Calculated properties

compound & space group & measured & method & mean atomic volume [Å3/atom] \\
\hline
CdZnSeS & P3m1, No. 156 & - & r2SCAN+rVV10 & 23.7 \\
SnSi$_{4}$O(AsO$_{4}$)$_{6}$ & R$\bar{3}$, No. 148 & - & r2SCAN & 14.1 \\
PtSbP & Pbca & - & HSE06+D3 & 18.4 \\
Tb3Cu4Si4 & Immm & volume 16.72 Å³/atom (diffraction) & r2SCAN & 16.8 \\